{"compound": "HfZrRe2Si2", "space_group": "#38", "system": "ε_[100] = -2.25%, uniaxial", "method": "PBE", "unit-cell edge length a [Å]": 6.682, "unit-cell parameter b [Å]": 12.16, "unit-cell edge length c [Å]": 7.023, "theoretical density [g/cc]": 12.19, "mean distance to the closest neighbouring atom [Å]": 2.586, "shortest Zr–neighbor distance in the first coordination shell [Å]": 2.712}
{"compound": "Ba2ZrSnO6", "space_group": "Fm-3m", "method": "LDA", "cell volume per atom [Å3/atom]": 13.9}
{"compound": "VNBr", "space_group": "Cmmm", "system": "on the lattice of NbNBr", "method": "PBE", "mean distance to the closest neighbouring atom [Å]": 2.205, "mean distance between the V site and its first-shell neighbors [Å]": 2.069}
{"compound": "TaNi2", "space_group": "#139", "method": "PBE", "cell volume per atom [Å3/atom]": 13.2, "experiment": "volume 13.23 Å³/atom (diffraction)"}
{"compound": "In2GaP3", "space_group": "#44", "system": "ε_[001] = -0.8%, uniaxial", "method": "PET-OMat-S (machine-learned potential)", "remark": "without LO-TO splitting", "highest optical phonon frequency at Γ [cm⁻¹]": 349}
{"compound": "LiCAF", "space_group": "#163", "method": "PBEsol", "unit-cell edge length a [Å]": 5.003, "unit-cell edge length c [Å]": 9.634, "theoretical density [g/cc]": 2.989, "mean distance to the closest neighbouring atom [Å]": 1.888, "experiment": "a = 5.008, c = 9.643 Å, density 2.95 g/cm³ (colquiriite, calculated from X-ray cell)"}
{"compound": "3C-silicon carbide", "method": "PBEsol+D3(BJ)", "cell volume per atom [Å3/atom]": 10.2, "experiment": "volume 10.35 Å³/atom (diffraction)"}
{"compound": "SrBi2TiO6", "space_group": "R32", "method": "BLYP", "average electron effective mass [mₑ]": 1.02}
{"compound": "WTaC2", "space_group": "P4/mmm", "method": "PBE", "E_f [eV/atom]": -0.20}
{"compound": "Sr2BiNbO6", "space_group": "#123", "method": "PBE", "N(E) within ~0.2 eV of EF [states/eV per atom]": 0.130}
{"compound": "SnWO5", "space_group": "Pm", "system": "+0.75% biaxial strain in the (010) plane", "method": "PBE", "strain energy [meV/atom]": 1.157, "average in-plane stress (σxx + σyy)/2 (tensile > 0) [GPa]": 2.059}
{"compound": "Al5P3Sb2", "space_group": "R3m", "method": "r²SCAN", "direction-averaged hole mass mh (harmonic mean) [mₑ]": 0.266}